{"formula": "MnCa₂Br₆", "sg": "#12", "case": "isolated sheet, 1L", "xc": "HSE06 hybrid DFT", "ionization energy [eV]": 7.58}
{"formula": "Ba2Sr3Nb4O15", "sg": "P3m1", "xc": "HSE06 hybrid DFT", "remark": "doubtful: the cell and its end members may not have kept one structure", "energy of mixing from Ba5Nb4O15 and Sr5Nb4O15 in the P-3m1 structure [meV/atom]": 3.853}
{"formula": "AgMg₅Ba₆", "sg": "#65", "xc": "DFT (PBEsol)", "bulk modulus [GPa]": 19}
{"formula": "Ta₄Sr₃O₁₂", "sg": "#204", "case": "calcium substituting for strontium, 1-in-6 replacement", "xc": "r2SCAN meta-GGA", "lattice constant a [Å]": 7.967, "mean distance from the doped site to its 12 nearest neighbours [Å]": 2.778, "change in volume per atom [%]": -0.779}
{"formula": "anti-ThCr2Si2-type BiLa₂O₂", "case": "tantalum substituting for bismuth, 1-in-5 replacement", "xc": "r2SCAN meta-GGA", "mean distance from the doped site to its 20 nearest neighbours [Å]": 3.876, "change in volume per atom [%]": 5.415}
{"formula": "SnSb3Te6", "case": "sheet", "xc": "BEEF-vdW", "remark": "doubtful", "density of states within about 0.4 eV of the Fermi level [states/eV per atom]": 0.373}
{"formula": "CdRbSbBr₂Cl₄", "sg": "#5", "xc": "r2SCAN meta-GGA", "shear modulus (Hill average) [GPa]": 4.84, "Young's modulus (Hill average) [GPa]": 13.06, "energy of mixing from RbCdSbCl6 and RbCdSbBr6 in the P312 structure [meV/atom]": -1.603, "Poisson's ratio (Hill average)": 0.348, "longitudinal speed of sound in a polycrystal [km/s]": 2.495, "transverse speed of sound in a polycrystal [km/s]": 1.204}
{"formula": "Ga₄CuRh₃La₂", "sg": "#115", "xc": "r2SCAN+SOC", "density of states within about 0.4 eV of the Fermi level [states/eV per atom]": 0.662}
{"formula": "USb₂", "sg": "#129", "xc": "vdW-DF2", "density of states within about 0.4 eV of the Fermi level [states/eV per atom]": 1.679, "largest spin moment on one atom [μB]": 1.907, "lab value": "ordered moment = 1.9 μB (single crystal, for U, elastic neutron scattering)"}
{"formula": "PdRhScMg", "case": "(110)-oriented film, ≈11 Å thick, Mg → Ag substitution at the outermost Mg sites", "xc": "DFT (PBEsol)", "mean distance to the nearest neighbour [Å]": 2.665, "height between the outermost atoms [Å]": 9.225, "distance from a replaced site to the nearest atom of the rest of the film [Å]": 2.772}
{"formula": "Al₅AgTi₄", "sg": "#123", "case": "neutral aluminum monovacancy (site 1 of 3), 40-atom supercell, referenced to the pure elements", "xc": "DFT-LDA", "remark": "doubtful: it includes the strain energy of another functional's geometry", "formation energy [eV]": 2.94}
{"formula": "Ni₉Ti₂Zr", "sg": "#166", "xc": "HSE06 hybrid DFT", "density of states within about 0.4 eV of the Fermi level [states/eV per atom]": 0.186}
{"formula": "(110) Ga₂GeSe surface", "sg": "#122", "case": "thickness t = 8.1 Å", "xc": "HISS", "ionization energy [eV]": 5.37}
{"formula": "AgYS₂", "sg": "#156", "case": "zinc substituting for silver, 1-in-9 replacement", "xc": "DFT-LDA", "remark": "doubtful: it includes the strain energy of another functional's geometry", "substitution energy [eV]": 0.31}
{"formula": "CuNi₄La", "sg": "#187", "case": "neutral lanthanum monovacancy, 36-atom simulation cell", "xc": "r2SCAN meta-GGA", "mean outward shift of the defect site's first shell of neighbours [Å]": -0.079, "largest shift of a host atom [Å]": 0.354}
{"formula": "ZrTi4", "sg": "I4/m", "xc": "PET-MAD-S 1.6 (machine-learned potential)", "shear modulus (Hill average) [GPa]": 16.03, "Young's modulus (Hill average) [GPa]": 45.00, "elastic constant C11 [GPa]": 110.0, "elastic constant C12 [GPa]": 74.32, "elastic constant C13 [GPa]": 78.17, "elastic constant C33 [GPa]": 74.11}
{"formula": "Mn3FeAl4", "sg": "P4/mmm", "case": "Os substituting for Fe, 1 in 4", "xc": "DFT (PBEsol)", "lattice constant a [Å]": 2.849, "lattice constant c [Å]": 12.19, "mean distance from the doped site to its 8 nearest neighbours [Å]": 2.500, "change in volume per atom [%]": 1.253}
{"formula": "TiNbMnRu", "sg": "P4mm", "xc": "DFT-LDA", "remark": "doubtful", "mean Fermi velocity [10⁵ m/s]": 4.023}
{"formula": "Nb₅Ba₂O₉", "sg": "#123", "case": "lutetium substituting for barium, 1-in-4 replacement", "xc": "WC", "density of states within about 0.4 eV of the Fermi level [states/eV per atom]": 0.252}
{"formula": "ZrMoCN", "sg": "P3", "case": "neutral Mo-on-Zr antisite (3-fold site), 36-atom cell", "xc": "r2SCAN meta-GGA", "density of states within about 0.4 eV of the Fermi level [states/eV per atom]": 0.380}
{"formula": "(111) PdSr₂Ba₆ surface", "sg": "#225", "case": "thickness t = 7.2 Å", "xc": "N12", "calculated band gap [eV]": 0.00}
{"formula": "(100) NbGeAs surface", "sg": "#129", "case": "thickness t = 10.7 Å", "xc": "r2SCAN meta-GGA", "density of states within about 0.2 eV of the Fermi level [states/eV per atom]": 0.508}
{"formula": "CoRhSrSi₂", "sg": "#119", "case": "neutral cobalt monovacancy, 25-atom simulation cell", "xc": "HSE12s", "density of states within about 0.4 eV of the Fermi level [states/eV per atom]": 0.294}
{"formula": "BSb", "sg": "#136", "xc": "DFT (PBEsol)", "electron effective mass [electron masses]": 0.36}
{"formula": "(110) AlAuTi surface", "sg": "#216", "case": "thickness t = 12.8 Å", "xc": "WC", "work function [eV]": 4.11}
{"formula": "(100) GaAg₂BaGe surface", "sg": "#129", "case": "thickness t = 6.8 Å", "xc": "DFT (PBEsol)", "work function [eV]": 3.37}
{"formula": "CdAt₃", "sg": "#5", "case": "neutral astatine monovacancy (site 1 of 4), 32-atom simulation cell", "xc": "HLE17", "remark": "doubtful", "calculated widest gap near the Fermi level [eV]": 0.839}
{"formula": "Au₄La₃Sr", "sg": "#123", "case": "neutral lanthanum monovacancy (site 1 of 3), 32-atom supercell, referenced to the pure elements", "xc": "r2SCAN meta-GGA", "formation energy [eV]": 1.70}
{"formula": "Al₅GaN₅P", "sg": "#8", "case": "oxygen substituting for nitrogen (site 2 of 5), 1-in-15 replacement", "xc": "DFT (PBEsol)", "calculated gap between filled and empty levels [eV]": 0.000}
{"formula": "AuAsS₄", "sg": "#2", "case": "neutral gold monovacancy (site 1 of 2), 36-atom simulation cell", "xc": "DD-PBE0", "calculated gap between filled and empty levels [eV]": 1.497, "net spin moment of the cell [μB]": 1, "largest spin moment on one atom [μB]": 0.250}
{"formula": "Ta3Cr8Ga", "sg": "P3m1", "case": "Fe substituting for Cr (site 2 of 4), 1 in 24", "xc": "HSE06 hybrid DFT", "remark": "doubtful: it includes the strain energy of another functional's geometry", "substitution energy [eV]": 0.15}
{"formula": "AlZn₄Au₃Ca₂", "sg": "#21", "xc": "r2SCAN meta-GGA", "density of states within about 0.4 eV of the Fermi level [states/eV per atom]": 0.389}